{"compound": "AuCu2SiS4", "space_group": "I-42m", "method": "HSE06", "DOS within ~0.2 eV of E_F [states/eV per atom]": 0.495}
{"compound": "tetragonal NbCo2Si2", "space_group": "No. 139", "system": "biaxially strained by +0.8% in the (100) plane", "method": "PBEsol", "lowest optical phonon frequency at Γ (imaginary shown as negative) [cm⁻¹]": 148.5}
{"compound": "hexagonal Sn2Cu2Ag", "space_group": "No. 187", "method": "HSE06", "volume [Å3/atom]": 19.8}
{"compound": "trigonal TiNaKF6", "space_group": "No. 149", "system": "biaxially strained by +2% in the (10-10) plane", "method": "PBEsol", "remark": "without LO-TO splitting", "highest phonon wavenumber at q = 0 (without LO–TO splitting) [cm⁻¹]": 580}
{"compound": "trigonal PbAgKF6", "space_group": "No. 149", "method": "PBEsol", "remark": "doubtful", "hole effective mass (harmonic mean over directions) [m0]": 9.023}
{"compound": "tetragonal GaNi2Ti", "space_group": "No. 123", "experiment": "GaNi2Ti (Fm-3m): volume 12.71 Å³/atom (diffraction)", "method": "r2SCAN", "volume [Å3/atom]": 12.7}
{"compound": "trigonal BiPbPtO6", "space_group": "No. 149", "system": "biaxially strained by +2.4% in the (0001) plane", "method": "r2SCAN", "lowest optical phonon frequency at Γ (imaginary shown as negative) [cm⁻¹]": 68.59}
{"compound": "orthorhombic Zn2Mg3Au", "space_group": "No. 38", "method": "HSE06", "remark": "without LO-TO splitting", "highest phonon wavenumber at q = 0 (without LO–TO splitting) [cm⁻¹]": 294}
{"compound": "Pd9AlSn2", "space_group": "P-3m1", "method": "r2SCAN", "volumetric mass density [g/cm³]": 10.89, "mean distance to the closest neighbouring atom [angstrom]": 2.769, "unit cell dimension a [angstrom]": 5.602, "cell parameter along the c axis [angstrom]": 6.860, "mean separation ⟨d⟩ between tin and its 12 closest neighbors [angstrom]": 2.812, "mean separation ⟨d⟩ between aluminum and its 12 closest neighbors [angstrom]": 2.779}
{"compound": "tetragonal ordered Cs1.5Rb0.5Te", "space_group": "No. 115", "method": "optPBE-vdW", "volume [Å3/atom]": 58.2}
{"compound": "rhombohedral cadmium oxide", "space_group": "No. 160", "system": "+1% strain applied along the [0001] axis", "experiment": "unstrained CdO (Fm-3m): volume 12.95 Å³/atom (diffraction)", "method": "r2SCAN", "volume [Å3/atom]": 16.3}
{"compound": "hexagonal SnGaNa", "space_group": "No. 194", "method": "PBEsol", "volume [Å3/atom]": 27.1}
{"compound": "hexagonal Al3Pt2Y", "space_group": "No. 191", "method": "r2SCAN", "remark": "without LO-TO splitting", "highest phonon wavenumber at q = 0 (without LO–TO splitting) [cm⁻¹]": 467}
{"compound": "rhombohedral ordered Cd0.2Hg0.8Se0.4Te0.6", "space_group": "No. 160", "method": "AM05", "formation energy from the elements [eV atom⁻¹]": -0.23}
{"compound": "trigonal cerium oxytelluride", "space_group": "No. 164", "method": "PBEsol", "DOS within ~0.2 eV of E_F [states/eV per atom]": 2.292, "near-E_F spin polarization [%]": 90.71, "highest spin magnetic moment among all atomic sites [Bohr magnetons]": 0.855, "isotropic shear modulus μ (Hill approximation) [GPa]": 53.42, "VRH-averaged elastic modulus E [GPa]": 134.6, "elastic stiffness c11 [GPa]": 158.1}
{"compound": "cubic Ti4O", "space_group": "No. 221", "method": "HSE06", "bulk modulus B_0 [GPa]": 171}